orthorhombic Ca₅Al₂Bi₆ (space group #55) / HSE06 with spin-orbit coupling / computed band gap 0.00 eV
tetragonal CaAu₂O₄ (space group #88) / DD-r²SCANH with spin-orbit coupling / computed band gap 3.36 eV
orthorhombic BiInO₃ (space group #33) / DD-RSH-CAM with spin-orbit coupling / computed band gap 4.42 eV
tetragonal SrLaH₅ (space group #109) / HSE06 hybrid DFT / computed band gap 2.02 eV
NaNdOsH6 (space group F-43m), no spin / r2SCAN meta-GGA (remark: 4f levels left out) / computed band gap 3.02 eV
KCr3S5 (space group C2/m) / HSE06 hybrid DFT / computed band gap 1.89 eV
cubic TlP (space group #216) / r2SCAN meta-GGA / computed band gap 0.00 eV
monoclinic Ba₈NiNb₇O₂₈ (space group #8) / HSE06 hybrid DFT / computed band gap 2.18 eV
chalcopyrite MgSnAs₂ / HSE06 hybrid DFT / computed band gap 1.25 eV
Ga7Sb(BF4)8 (space group I-42m), start: r²SCAN / GW (G0W0 from r²SCAN) / computed band gap 3.86 eV
hexagonal In₄Se₃S (space group #186) / HSE06 hybrid DFT / computed band gap 1.28 eV
trigonal BaCdO₂ (space group #152) / G0W0 with spin-orbit coupling / computed band gap 3.28 eV
hexagonal Hf₃C₂Sb (space group #194) / r2SCAN meta-GGA / computed band gap 0.00 eV
orthorhombic Tl₂CaSe₂ (space group #72) / HSE06 hybrid DFT / computed band gap 1.65 eV
rhombohedral Ca₂PI (space group #166) / HSE06 hybrid DFT / computed band gap 2.35 eV
rutile GeO2 (space group P42/mnm) / DD-r²SCANH with spin-orbit coupling / computed band gap 4.97 eV; vs observed: band gap = 4.68 eV (rutile, 10 K, optical absorption)
Tl8ZrTi7W8O40F8 (space group Cm) / r²SCANh / computed band gap 4.21 eV
orthorhombic AgMg₂GaS₄ (space group #31) / HSE06 hybrid DFT / computed band gap 3.43 eV
zincblende SiC / r2SCAN meta-GGA / computed band gap 1.72 eV; vs observed: band gap = 2.4 eV (3C, indirect, low temperature)
La5IrSe4 (space group I4/m) / r2SCAN meta-GGA / computed band gap 0.00 eV
tetragonal Bi₇Ga₁₆CrS₃₂ (space group #79) / HSE06 hybrid DFT / computed band gap 1.92 eV
monoclinic Li₃Al₂VO₆ (space group #12) / HSE06 hybrid DFT / computed band gap 3.20 eV
monoclinic Sr₂Si₅N₈ (space group #9) / HSE06 hybrid DFT / computed band gap 4.55 eV; vs observed: Sr2Si5N8 (Pmn21): optical gap = 4.4 eV (approximate, reflection spectrum)
orthorhombic Cd₂ZnSe₂S (space group #36) / DD-r²SCANH with spin-orbit coupling / computed band gap 2.44 eV